Calculated properties

tetragonal potassium tantalum nitride KTaN2 [I-42d], C dopant on a N site (CN), 1/16 substitution
functional: r2SCAN+rVV10
theoretical widest gap near the Fermi level: 1.893 eV
theoretical gap between filled and empty levels: 0.466 eV
lab value: undoped KTaN2 (Pbca): band gap 2.5 eV (powder, diffuse reflectance)

Hf5NiSb3 [P63/mcm], neutral N interstitial, 36-atom cell, from the pure elements
functional: r2SCAN
defect formation energy: -1.52 eV

monoclinic thallium tetracyanoborate [C2/c], P dopant on a C site (PC), 1/16 substitution
functional: GAM
remark: doubtful: it includes the strain energy of another functional's geometry
substitution energy: 1.83 eV

tetragonal U2Ir2In intermetallic [P4/mbm]
functional: r2SCAN
remark: doubtful
energy of formation: -0.62 eV per atom

monoclinic Ag4GaSn intermetallic [C2/m], neutral Ag interstitial (Ag_{i}), 24 atoms/cell
functional: HSE06
density of states within about 0.4 eV of the Fermi level: 0.243 states/eV per atom

tetragonal HfTi2Al4 intermetallic [I4/mmm]
functional: PBEsol
elastic constant C33: 200.3 GPa
elastic constant C44: 78.20 GPa
Poisson's ratio (Hill average): 0.238
longitudinal speed of sound in a polycrystal: 6.355 km/s
transverse speed of sound in a polycrystal: 3.725 km/s
elastic Debye temperature: 480.8 K

tetragonal Y2Au2Bi intermetallic [P4/mbm], (100)-oriented surface, t_film = 11.8 Å
functional: PBEsol
surface energy: 1.18 J/m²

ilmenite-type cadmium metastannate, N dopant on an O site (NO), 1/24 substitution
functional: BLYP
net spin moment of the cell: 1 μB
largest spin moment on one atom: 0.703 μB

tetragonal Pt2NiZn intermetallic [I4/mmm], (100)-oriented surface, t_film = 7.8 Å
functional: AM05
work function: 4.74 eV

monoclinic BaO₈P₂Th [C2/c], neutral Th antisite on the Ba site, supercell of 48 atoms
functional: PBEsol
net spin moment of the cell: 2 μB
largest spin moment on one atom: 0.762 μB

rhombohedral tin sesquiselenide [R-3m], two-dimensional (2D) nanosheet, 1-layer
functional: r2SCAN+D3(BJ)
remark: doubtful
work function: 5.06 eV

monoclinic magnesium cadmium mercury telluride MgCd6HgTe8 [Pm], Bi dopant on a Te site (BiTe) (site 7 of 8), 1/16 substitution
functional: PBEsol
remark: doubtful: the moment doesn't fit the electron count, so bands are partly filled on this k-mesh
net spin moment of the cell: 0.556 μB
largest spin moment on one atom: 0.135 μB

Hf3Te [P1], Se substituting for Te, 1 in 8
functional: GAM
remark: doubtful: it includes the strain energy of another functional's geometry
substitution energy: -0.50 eV

Tl2ReCl6 [Fm-3m], (111) surface, 5.6 Å film
functional: PBEsol+SOC
remark: not the ground state
net moment: 0.33 μB per atom

Na4TlI5 [Immm], Cd substituting for Na (site 1 of 2), 1 in 12
functional: HSE06
theoretical widest gap near the Fermi level: 1.543 eV
theoretical gap between filled and empty levels: 0.903 eV
net spin moment of the cell: 1 μB
largest spin moment on one atom: 0.483 μB

orthorhombic Ta3WMo8 intermetallic [Immm], (001)-oriented surface, t_film = 4.8 Å
functional: r2SCAN
mean distance to the nearest neighbour: 2.591 Å
distance between the film's outermost nuclei: 3.070 Å
shortest distance between two atoms: 2.478 Å

rhombohedral indium gallium antimonide InGa5Sb6 [R3], neutral Ga interstitial (Ga_{i}), 24 atoms/cell
functional: HSE06
theoretical widest gap near the Fermi level: 0.525 eV
theoretical gap between filled and empty levels: 0.000 eV

orthorhombic TaW5Mo6 intermetallic [Immm], (001)-oriented surface, t_film = 13.4 Å
functional: r2SCAN+SOC
density of states within about 0.2 eV of the Fermi level: 0.578 states/eV per atom

monoclinic scandium aluminum nitride Sc2AlN3 [C2/m]
functional: r2SCAN
remark: doubtful
mean electron mass: 0.33 electron masses

rhombohedral vanadium niobium tantalum carbide VNb2TaC4 [R-3m], B dopant on a C site (B_{C}) (next to 3 Nb and 3 Ta), 1/16 substitution
functional: r2SCAN+SOC
substitution energy: 0.11 eV

monoclinic zirconium titanate [Cm]
functional: AM05
remark: doubtful: it includes the strain energy of another functional's geometry
energy of mixing from TiO2 and ZrO2 in the C2/m structure: 27.43 meV/atom

rhombohedral indium aluminum telluride InAlTe3 [R3m]
functional: HSEsol
density of states within about 0.4 eV of the Fermi level: 0.217 states/eV per atom

Ga3AlPSb3, (11-20) surface slab, thickness ≈ 8 Å, indices referred to the ordered cell
functional: PBEsol
theoretical band gap: 0.92 eV

tetragonal CoPtNi2Al4 intermetallic [I4/mmm]
functional: PBEsol+DMFT
largest lasting moment of a d shell in the paramagnet: 0.443 μB
largest instantaneous moment of a d shell: 1.375 μB